{"compound": "KO₂V", "space_group": "R-3m", "method": "DFT-r2SCAN", "mass density [g/cm3]": 4.16, "atomization energy per atom [eV per atom]": 5.07}
{"compound": "Co7Ge", "space_group": "Im-3m", "system": "double counting: fixed, kelvin: 1200", "method": "PBEsol+DMFT at 1200 K with a fixed double counting, paramagnetic", "DMFT bandgap E_g in the PM phase [eV]": 0.0, "DMFT quasiparticle mass enhancement m*/m_b": 2.5, "γ_DMFT per f.u. [mJ/(mol K²)]": 236.5, "largest screened local moment along one axis from paramagnetic DMFT [μB]": 1.4, "largest instantaneous local magnetic moment along one axis from DMFT [μB]": 1.77}
{"compound": "cobalt trifluoride", "space_group": "P4/mbm", "method": "r2SCAN linear response, mean field", "molecular-field Néel point from a linear-response calculation [K]": 744}
{"compound": "IrAsSe", "space_group": "P213", "method": "DFT-r2SCAN", "E_form [eV per atom]": -0.61}
{"compound": "indium monoselenide", "space_group": "Iba2", "method": "vdW-DF3-opt2", "E_form [eV per atom]": -0.41, "experiment": "InSe (phase not stated): formation enthalpy -28.2 kcal/mol (298 K, combustion calorimetry)"}
{"compound": "RuSbZr", "space_group": "F-43m", "method": "DFT-r2SCAN", "mass density [g/cm3]": 8.29, "ΔE vs. competing phases [meV/atom]": 60, "atomization energy per atom [eV per atom]": 5.51, "Fermi-level density of states [per eV per atom]": 1.32}
{"compound": "Ni3Sn", "space_group": "P63/mmc", "method": "DFT-PBE", "mass density [g/cm3]": 9.41, "ΔE vs. competing phases [meV/atom]": -16, "atomization energy per atom [eV per atom]": 4.53, "Fermi-level density of states [per eV per atom]": 0.55}
{"compound": "AgCrO₅S", "space_group": "C2/c", "method": "r2SCAN+U", "mass density [g/cm3]": 4.84, "ΔE vs. competing phases [meV/atom]": 132}
{"compound": "potassium aluminate", "space_group": "Pna2₁", "method": "DFT-PBE", "mass density [g/cm3]": 2.70, "ΔE vs. competing phases [meV/atom]": -140, "atomization energy per atom [eV per atom]": 5.18}
{"compound": "strontium yttrium tantalate", "space_group": "P2₁/c", "method": "DFT-HSE06", "calculated energy band gap [eV]": 5.52, "experiment": "band gap 4.7 eV (powder, diffuse reflectance)"}
{"compound": "K₃La₂Sb₃", "space_group": "Cmcm", "method": "r2SCAN+rVV10", "cell volume per atom [Å³ per atom]": 42.3}
{"compound": "CoO₅PPb", "space_group": "C2/c", "method": "r2SCAN+U", "mass density [g/cm3]": 6.41, "ΔE vs. competing phases [meV/atom]": 33}
{"compound": "Cs₂F₅Tl", "space_group": "C2/m", "method": "G0W0@r2SCAN (with r2SCAN's spin-orbit coupling added)", "calculated minimum direct band gap (G0W0+SOC) [eV]": 6.44, "calculated difference between the direct and fundamental band gaps (G0W0+SOC) [eV]": 0.04}
{"compound": "cesium stannate", "space_group": "Cmcm", "method": "DFT-r2SCAN", "magnetic moment [μB/atom]": 0.00}
{"compound": "CLu₂Te", "space_group": "R-3m", "method": "DFT-PBEsol", "magnetic moment [μB/atom]": 0.00}
{"compound": "Fe₃GeH", "space_group": "Pm-3m", "method": "DFT-PBE", "cell volume per atom [Å³ per atom]": 9.8}